Compound  Space group  Theory  Result  lab value
GaRb<sub>2</sub>CsO<sub>3</sub>  C2/m  r2SCAN  closest Ga–O contact distance 1.84 Å; closest Rb–O contact distance 2.76 Å; closest Cs–O contact distance 2.94 Å  -
Cs<sub>2</sub>N<sub>3</sub>Cl  P4/mbm  r2SCAN+rVV10  heat of formation -0.95 eV per atom  -
C<sub>15</sub>H<sub>18</sub>ClF<sub>2</sub>NO  C2  r2SCAN+rVV10  average Bader charge of C 0.18 e; average Bader charge of H 0.09 e; average Bader charge of O -1.11 e; average Bader charge of N -1.07 e; average Bader charge of Cl -0.77 e; average Bader charge of F -0.68 e  -
ZnLa<sub>6</sub>Ge  I4/mmm  r2SCAN  imaginary part of the interband dielectric function at 0.5 eV 107; imaginary part of the interband dielectric function at 0.75 eV 73; imaginary part of the interband dielectric function at 1 eV 62; imaginary part of the interband dielectric function at 1.25 eV 43; imaginary part of the interband dielectric function at 1.5 eV 32; imaginary part of the interband dielectric function at 2 eV 24  -
Ti4GeSi7  I212121  r2SCAN  cell volume per atom 14.2 A^3/atom  -
SnMnLiS<sub>4</sub>  Imma  r2SCAN  electron effective mass along [001] 0.41 m0; electron effective mass m<sub>e</sub>* along the a direction 0.57 m0; m<sub>e</sub>* along b 1.3 m0  -
CuMn2(AsO4)2  P-1  r2SCAN+U  C<sub>44</sub> 30.8 GPa; C<sub>55</sub> 29.7 GPa; C<sub>66</sub> 44.0 GPa; C<sub>14</sub> -10.2 GPa; C<sub>15</sub> 27.9 GPa; C<sub>16</sub> -7.5 GPa  -
Zn<sub>2</sub>Ir<sub>4</sub>TiMg  P4/mmm  r2SCAN  electric field gradient V<sub>zz</sub> at Mg 0.10 ×10²¹ V/m²; Mg-site field-gradient asymmetry parameter 0.00; abs(C<sub>Q</sub>) for Mg 0.461 MHz; highest Mg NQR frequency 0.138 MHz; electric field gradient V<sub>zz</sub> at Ti -0.41 ×10²¹ V/m²; Ti-site field-gradient asymmetry parameter 0.00  -
Ta4W3Al  Pmmm  r2SCAN  heat of formation -0.14 eV per atom  -
anti-ThCr2Si2-type Ce2BiO2  -  r2SCAN  Bi 6p PDOS per atom integrated over occupied states 3.6; occupied Bi 6p band center relative to the Fermi level -1.76 eV; O 2p PDOS per atom integrated over occupied states 4.7; occupied O 2p band center relative to the Fermi level -4.83 eV  -
Pd<sub>5</sub>Mg<sub>2</sub>Si  Pbam  r2SCAN  ρλ along the worst axis 26.4 ×10⁻¹⁶ Ω m²  -
PtAgH<sub>2</sub>Cl<sub>8</sub>  C2/m  r2SCAN+rVV10  size of the spin moment per silver atom with spin-orbit interaction included 0.35 μ_B  -
C<sub>12</sub>H<sub>10</sub>Li<sub>2</sub>O<sub>6</sub>  C2/c  r2SCAN+rVV10  electron effective mass m<sub>n</sub>* (density of states) 2.5 m0; 300 K effective density of conduction-band states N<sub>C</sub> 1e+20 per cm³; spacing of the two lowest CBs 0.13 eV; hole mass 2.8 m0; hole density-of-states effective mass 3.4 m0; valence-band effective DOS at 300 K 1.6e+20 per cm³  -
Zn4B6O12S  I-43m  r2SCAN  cell volume per atom 9.6 A^3/atom  volume 9.67 Å³/atom (40 K, diffraction)
Sn<sub>3</sub>Rh<sub>4</sub>Mg  I4/mmm  r2SCAN  electric field gradient V<sub>zz</sub> at Mg -0.48 ×10²¹ V/m²; Mg-site field-gradient asymmetry parameter 0.00; abs(C<sub>Q</sub>) for Mg 2.33 MHz; highest Mg NQR frequency 0.699 MHz; electric field gradient V<sub>zz</sub> at Rh 1.34 ×10²¹ V/m²; Rh-site field-gradient asymmetry parameter 0.95  -
UOs2Si2  I4/mmm  r2SCAN  ρλ along the worst axis 24.8 ×10⁻¹⁶ Ω m²  -
Ag2GeTe3  Imm2  r2SCAN+rVV10  average Bader charge of Ag 0.12 e; average Bader charge of Ge 0.44 e; average Bader charge of Te -0.23 e  -
Ga<sub>2</sub>Sr<sub>8</sub>Ge  C2/m  r2SCAN  heat of formation -0.31 eV per atom  -
tetragonal antiperovskite lithium hydroxide chloride  -  r2SCAN+rVV10  electron effective mass 0.51 m0  -
AlAuHf<sub>2</sub>  Amm2  r2SCAN  cell volume per atom 19.3 A^3/atom  -
RbGd(SO<sub>4</sub>)<sub>2</sub>·H<sub>2</sub>O  P2<sub>1</sub>/c  r2SCAN  H 1s PDOS per atom integrated over occupied states 0.3; H 1s-band center vs. VBM (occupied states) -6.85 eV; S 3p PDOS per atom integrated over occupied states 1.2; S 3p-band center vs. VBM (occupied states) -5.94 eV; O 2p PDOS per atom integrated over occupied states 4.9; O 2p-band center vs. VBM (occupied states) -2.77 eV  -
Al<sub>2</sub>Cu<sub>2</sub>Pt<sub>2</sub>TiSc  P-4m2  r2SCAN  spectral position of the reflectivity minimum 400 nm; R<sub>min</sub> at the reflectivity dip 38 %  -
ScMn6GaSn5  P-6m2  r2SCAN  shear modulus μ 52.4 GPa; elastic modulus (E) 125 GPa; Poisson's ratio 0.19; crystal density 7.28 g/cc; inverse volume compressibility 66.1 GPa; universal elastic anisotropy (A<sub>U</sub>) 0.14  -
SnAg<sub>5</sub>  C2/m  r2SCAN  bulk modulus B 94 GPa  -
ReCe<sub>3</sub>N<sub>6</sub>  Cmc2<sub>1</sub>  r2SCAN  plasma frequency ω<sub>p</sub> 0.27 eV; √⟨v_F²⟩ 0.26 ×10⁵ m/s; ρλ 198 ×10⁻¹⁶ Ω m²; ω<sub>p</sub>,min 0.19 eV; plasma frequency along the direction where it is highest 0.36 eV; resistivity–mean free path product along the best axis 107 ×10⁻¹⁶ Ω m²  -
Pd<sub>3</sub>Ag<sub>2</sub>O<sub>8</sub>  C2/m  r2SCAN  Ag 4d PDOS per atom integrated over occupied states 9.5; occupied Ag 4d band center relative to the Fermi level -2.68 eV; Pd 4d PDOS per atom integrated over occupied states 7.9; occupied Pd 4d band center relative to the Fermi level -4.13 eV; O 2p PDOS per atom integrated over occupied states 4.8; occupied O 2p band center relative to the Fermi level -3.68 eV  -
CuGdRaS<sub>3</sub>  Cmcm  r2SCAN shifted to the HSE06 gap  theoretical absorption onset relative to the band gap 0.61 eV; direct absorption edge (α = 10 μm⁻¹) 3.53 eV; α<sub>dir</sub>(589 nm) 0.00 per μm; ideal PCE at 0.5 μm absorber thickness (direct transitions only) 5.4 %  -
C6H6N4  P21/c  r2SCAN+rVV10  shear modulus μ 7.8 GPa; elastic modulus (E) 20.4 GPa; Poisson's ratio 0.30; crystal density 1.48 g/cc; inverse volume compressibility 11.5 GPa; universal elastic anisotropy (A<sub>U</sub>) 11  -
PdRhNi<sub>3</sub>  P-1  r2SCAN  heat of formation 0.04 eV per atom  -
Al<sub>3</sub>AgCa  Cmcm  r2SCAN  unscreened plasma energy of the conduction electrons 5.05 eV; minimum unscreened ħω_p over polarizations 4.60 eV; energy of the lowest plasmon mode 12.53 eV; opaque-surface solar absorptance α<sub>sol</sub> 38 %; visible light transmittance of a 10 nm film 22 %; hyperbolic window width 0.00 eV  -
InMgRbAs<sub>2</sub>  C2/m  r2SCAN+rVV10  As 4s-band center vs. VBM (occupied states) -9.89 eV; As 4p PDOS per atom integrated over occupied states 4.3; As 4p-band center vs. VBM (occupied states) -1.69 eV  -
Se<sub>3</sub>S<sub>2</sub>  Cc  r2SCAN+rVV10  energy above the convex hull 121 meV atom⁻¹; cohesive energy (E<sub>coh</sub>) 2.73 eV per atom; crystal density 3.08 g/cc  -